Simulation summary

According to RPBE, cubic Ca6S8Zr [Fm-3m, cubic] (compare: mixture) has a volume calculated with the RPBE functional of 25.28 Å³ per atom and an energy of formation E_f at the RPBE level of -1.977 eV/atom. According to RPBE, MnP-type GePd (compare: elements) has a volume calculated with the RPBE functional of 16.99 Å³ per atom and an energy of formation E_f at the RPBE level of -0.426 eV/atom. As measured, GePd (Pnma) has a volume of 15.75 Å³/atom (diffraction). At the RPBE level, cubic La3Sn [Pm-3m, cubic] (compare: elements) shows a volume calculated with the RPBE functional of 33.32 Å³ per atom, an energy of formation E_f at the RPBE level of -0.456 eV/atom and a maximum atomic moment m_max at the RPBE level of 0.00 μ_B. Experimentally, it has a volume of 33.65 Å³/atom (diffraction). According to RPBE, orthorhombic CoGa4Sr [Pmma, orthorhombic] (compare: mixture) has a volume calculated with the RPBE functional of 19.70 Å³ per atom and an energy of formation E_f at the RPBE level of -0.339 eV/atom.